We ran DFT-r2SCAN on Ba3P2O6 [P-1] and found that its formation enthalpy is -2.8 eV/atom. When ScNi5P2 [Immm] is calculated with DFT-r2SCAN, the formation enthalpy is -0.7 eV/atom. When monoclinic EuSnI₄ [P2₁, #4] is calculated with DFT-r2SCAN, the formation enthalpy is -1.2 eV/atom. We ran DFT-r2SCAN on ThAgPO [P4/nmm] and found that its formation enthalpy is -2.1 eV/atom. We ran DFT-r2SCAN on orthorhombic CaRh₅P₃ [Cmcm, #63] and found that its formation enthalpy is -0.8 eV/atom. We ran DFT-r2SCAN on orthorhombic La₂NiCu₃ [Pmm2, #25] and found that its formation enthalpy is -0.2 eV/atom. We ran r2SCAN+rVV10 on AgIn2AsTe2 [I-4m2] and found that its formation enthalpy is -0.3 eV/atom. We ran r2SCAN+rVV10 on anilite (Cu₇S₄) and found that its formation enthalpy is -0.2 eV/atom. When orthorhombic SbClOF₈ [Pna2₁, #33] is calculated with r2SCAN+rVV10, the formation enthalpy is -1.7 eV/atom. When orthorhombic KSrPS₄ [Pnma, #62] is calculated with r2SCAN+rVV10, the formation enthalpy is -1.4 eV/atom. We ran DFT-r2SCAN on orthorhombic La₅AsS₄ [Immm, #71] and found that its formation enthalpy is -2.3 eV/atom. We ran DFT-r2SCAN on tetragonal Ga₂GeTe [I4̄2d, #122] and found that its formation enthalpy is -0.2 eV/atom. We ran DFT-r2SCAN on tetragonal Mn₄Co₅Ga [P4/mmm, #123] and found that its formation enthalpy is -0.1 eV/atom. We ran DFT-r2SCAN on B11 TiAu [P4/nmm] and found that its formation enthalpy is -0.5 eV/atom. We ran DFT-r2SCAN on Fe14CoSi [Cmmm] and found that its formation enthalpy is -0.1 eV/atom. When hexagonal silicon phosphide [P6₃/mmc, #194] is calculated with r2SCAN+rVV10, the formation enthalpy is -0.2 eV/atom. In the lab, SiP (Cmc21) shows a formation enthalpy of -62 kJ/mol (298 K, relative to white phosphorus). We ran DFT-r2SCAN on beta′-AgZn and found that its formation enthalpy is 0.0 eV/atom. When it is measured, the formation enthalpy is -13 kJ/mol. We ran DFT-PBEsol on rhombohedral Y₂MnAl₃ [R3̄m, #166] and found that its formation enthalpy is -0.4 eV/atom. When trigonal AsTe₅ [P3̄m1, #164] (no spin) is calculated with r2SCAN+rVV10, the formation enthalpy is 0.1 eV/atom. We ran DFT-r2SCAN on orthorhombic LaNiCd [Cmcm, #63] and found that its formation enthalpy is -0.3 eV/atom. When tetragonal TiRh₂Cu [P4/mmm, #123] is calculated with DFT-r2SCAN, the formation enthalpy is -0.6 eV/atom. We ran r2SCAN+rVV10 on Sb4Se3S3 [Pmc21] and found that its formation enthalpy is -0.3 eV/atom. When MnAl5 [C2/m] is calculated with DFT-r2SCAN, the formation enthalpy is -0.1 eV/atom. We ran DFT-r2SCAN on Ti5Mn4Cu [P4/mmm] and found that its formation enthalpy is -0.1 eV/atom.